| Compound | Symmetry | measured | Method | Remark | Result |
|---|---|---|---|---|---|
| Ga₂AlPAs₂ | C2 | - | WC | - | calculated band-gap energy 1.34 eV |
| Zr₂NbN₃ | Fmmm | - | PBE | - | N(E) within ~0.4 eV of E_F 0.407 states/eV per atom |
| 1T-niobium ditelluride | P-3m1 | NbTe2 (monoclinic distorted 1T, C2/m): highest zone-centre phonon 254.1 cm⁻¹ (Raman spectroscopy) | PBE+D3(BJ) | without LO-TO splitting | ω_max(Γ) 259 cm⁻¹ |
| K6ZnTe4 | P63mc | - | PBE | - | bulk modulus B_0 15 GPa |